DFT results

Crystal  Symmetry  Case  experimental value  Method  Remark  Result
monoclinic TiS₃  P2₁/m  Cl_S (site 3 of 3), 4.17% Cl doping, +0.75% biaxial strain in the (001) plane  -  PBE+D3(BJ)  -  a-axis lattice constant 4.934 angstrom; b-axis length 3.400 angstrom; cell length c 8.616 angstrom; mean nearest-neighbor distance dNN of the dopant site 2.518 angstrom; ΔV/V (per-atom volumes) -0.199 %
trigonal Mo₄S₅Se₃  P3m1  V_Mo⁰ (site 2 of 4), 36-atom cell, μi = μi(pure element)  -  PBE+D3(BJ)  -  energy of formation 5.19 eV
tetragonal HfTi₂N₂O(110) surface  I4mm  film thickness 8.6 Å  -  LDA  -  DOS near EF (about ±0.2 eV) 0.496 states/eV per atom
MnP-type CrP(100) surface  -  film thickness 7.9 Å  -  optB88-vdW  doubtful: it includes the strain energy of another functional's geometry  γ_surf 2.79 J/m²
trigonal Pb₂SnSSe₂(11-20) surface  P3m1  film thickness 6.5 Å  -  PBE  -  mean nearest-neighbour (NN) spacing 2.698 angstrom; slab thickness between the outermost nuclei 4.250 angstrom; smallest interatomic separation 2.545 angstrom
hcp Hf  P6₃/mmc  -  -  PBEsol  -  DOS near EF (about ±0.2 eV) 0.795 states/eV per atom; avg. Fermi velocity vF 3.948 10⁵ m/s
orthorhombic Ni₂GaAs(100) surface  Pmn2₁  film thickness 10.4 Å  -  LDA  doubtful: it includes the strain energy of another functional's geometry  γ_surf 1.56 J/m²
HfZrPtS₆  -  V_Hf⁰ in a sheet, 36 atoms per supercell  -  r2SCAN+rVV10  -  ionisation energy 6.83 eV
orthorhombic CaMg₃H₈  Immm  Ga_Mg (site 1 of 2), 1 of 6 replaced  -  PBE  doubtful  computed maximum gap around the Fermi energy 2.019 eV
wurtzite LiBr  -  V_Br⁰, 36 atoms per supercell  undoped LiBr (Fm-3m): band gap 7.9 eV  r2SCAN  -  computed maximum gap around the Fermi energy 3.567 eV; computed occupied-unoccupied gap 1.021 eV
VWN2  Imm2  neutral W vacancy, 32-atom cell, from the pure elements  -  PET-OMAD-S (machine-learned potential)  -  energy of formation 0.12 eV
monoclinic CaSb₂  P2₁/m  -  -  PBE  -  smallest interatomic separation 2.992 angstrom
MgZn2O3  Cmc21  -  -  PBE  -  a-axis lattice constant 3.296 angstrom; b-axis length 17.03 angstrom; cell length c 5.250 angstrom
orthorhombic BaSi(001) surface  Cmcm  film thickness 6.1 Å  -  PBE  -  vacuum work function 2.64 eV
Au3Cu  Pm-3m  -  -  PBE+D3  -  DOS near EF (about ±0.2 eV) 0.317 states/eV per atom
wurtzite ZnO  -  -  band gap 3.2 eV (bulk)  HSE06@PBE  -  computed minimum direct band gap 2.576 eV
SD-Li₂PNO₂  -  C_N, dopant: C, 25%  -  PBEsol  -  total spin magnetic moment of the cell 1 Bohr magnetons; maximum site-projected spin moment 0.345 Bohr magnetons
rhombohedral GaS  R3m  sheet, 4-layer slab  GaS (P63/mmc): ionisation energy 6.5 eV  r2SCAN  -  ionisation energy 5.94 eV
hexagonal CsMgCl3  P63/mmc  neutral Cu interstitial, 30-atom cell  -  PBEsol+D3  doubtful: the moment doesn't fit the electron count, so bands are partly filled on this k-mesh  total spin magnetic moment of the cell 0.750 Bohr magnetons; maximum site-projected spin moment 0.343 Bohr magnetons
tetragonal CoF₂  P4₂/mnm  -  ordered moment 2.57 μB (for Co, at a low temperature)  LDA+U  -  maximum site-projected spin moment 2.772 Bohr magnetons
W  Im-3m  neutral N interstitial, 32-atom cell  -  PBE  -  largest displacement magnitude among host-lattice atoms 0.341 angstrom
hexagonal RbAu₄In₆  P-6m2  V_In⁰ (11-fold site), 33 atoms per supercell  -  optB88-vdW  doubtful  DOS near EF (about ±0.4 eV) 0.354 states/eV per atom
rhombohedral CdZnTeSe  R3m  -  -  Stillinger-Weber (force field)  -  atomic volume 27.8 Å³ per atom
trigonal CrAsBr  P3m1  sheet, 4-layer slab  -  LDA  doubtful  vacuum work function 5.24 eV